DFT results

With DFT-PBE, we obtain for Ga2AsBi in #115 (-1.5% biaxial strain in the (110) plane) a volume of 28.0 Å³/atom. With SevenNet-l3i5 (machine-learned potential), we obtain for B2 CoFe in #221 a volume of 11.5 Å³/atom. When CoFe (Pm-3m) is measured, the volume is 11.66 Å³/atom (diffraction). Calculations on Dy3Fe6Ga2 in #229 with DFT-PBE yield a volume of 16.4 Å³/atom. With DFT-PBE, we obtain for beta-Sn in #141 a volume of 28.4 Å³/atom. Measurements on it find a volume of 27.06 Å³/atom (298 K, diffraction). With DFT-PBEsol, we obtain for KLaHf2O6 in #38 a volume of 13.6 Å³/atom. Calculations on Ta2VTiSi4 in Pmm2 with PET-OMAD-S (machine-learned potential) yield a volume of 14.6 Å³/atom. Calculations on GeHfCSn in #160 (at 1 GPa) with SevenNet-l3i5 (machine-learned potential) yield a volume of 21.2 Å³/atom. With MACE-MPA-0 (machine-learned potential), we obtain for TaMn2 in #194 a volume of 13.0 Å³/atom. In experiments on it, the volume is 13.26 Å³/atom (diffraction). Calculations on Pb2NbSnO6 in #123 with MACE-MPA-0 (machine-learned potential) yield a volume of 14.0 Å³/atom. Calculations on SbTe4 in #124 (+2.4% biaxial strain in the (001) plane) with rev-vdW-DF2 yield a volume of 34.4 Å³/atom. With GFN1-xTB (tight binding), we obtain for Ge3C in P63mc a volume of 18.6 Å³/atom. With TPSS, we obtain for Ca2ZrPbO6 in #123 a volume of 14.6 Å³/atom.